DFT results

Task: estimate the SCAN result for Mo2PtCu in P4mm (remark: doubtful: it includes the strain energy of another functional's geometry).
Answer: enthalpy of formation -0.03 eV atom⁻¹

Q: What does PBEsol give for AlB2-type tantalum diboride?
A: The enthalpy of formation is -0.70 eV atom⁻¹.
Experiment gives TaB2 (P6/mmm) a formation enthalpy of -52 kcal/mol (AlB2 type, 298 K).

Task: estimate the r2SCAN result for TaCoCuAl in P4mm.
Answer: enthalpy of formation -0.21 eV atom⁻¹

Q: What does PET-MAD-S 1.6 (machine-learned potential) give for K2PdBr4 in P4/mmm?
A: The enthalpy of formation is -1.46 eV atom⁻¹.
Experiment gives it a formation enthalpy of -938.1 kJ/mol (298.15 K, National Bureau of Standards selected thermochemical value).

Task: estimate the revTPSS result for germanium dioxide (GeO2) in Cc (remark: doubtful: it includes the strain energy of another functional's geometry).
Answer: enthalpy of formation -1.49 eV atom⁻¹
When GeO2 (phase not stated) is measured, the formation enthalpy is -538 kJ/mol (298 K).

Task: estimate the PET-MAD-S 1.6 (machine-learned potential) result for NaCuSi in P63/mmc.
Answer: enthalpy of formation 0.13 eV atom⁻¹

Task: estimate the PBEsol result for half-Heusler LiMgAs.
Answer: enthalpy of formation -0.73 eV atom⁻¹

Q: What does LDA give for B2 ScIr in Pm-3m?
A: The enthalpy of formation is -1.03 eV atom⁻¹.
Measurements on ScIr (Pm-3m) find a formation enthalpy of -180 kJ/mol, or -0.93 eV per atom (give or take 0.031, by direct synthesis calorimetry).

Task: estimate the r2SCAN result for ZrTiSi in R3m.
Answer: enthalpy of formation -0.29 eV atom⁻¹

Task: estimate the PBEsol result for TiMoGe in P3m1.
Answer: enthalpy of formation -0.05 eV atom⁻¹

Q: What does PBE give for V3S2 in R32 (remark: doubtful: it includes the strain energy of another functional's geometry)?
A: The enthalpy of formation is -0.47 eV atom⁻¹.

Task: estimate the PBEsol result for MoRuN in P4/nmm.
Answer: enthalpy of formation -0.15 eV atom⁻¹

Q: What does AM05 give for AgSn3 in P-3m1?
A: The enthalpy of formation is 0.07 eV atom⁻¹.

Task: estimate the r2SCAN result for Heusler NbRu2Al.
Answer: enthalpy of formation -0.72 eV atom⁻¹

Task: estimate the r2SCAN result for antifluorite magnesium stannide in Fm-3m.
Answer: enthalpy of formation -0.26 eV atom⁻¹
As measured, Mg2Sn (Fm-3m) has a formation enthalpy of -18.3 kcal/mol (298 K).

Q: What does PBEsol give for RuRhAgCu in F-43m?
A: The enthalpy of formation is 0.58 eV atom⁻¹.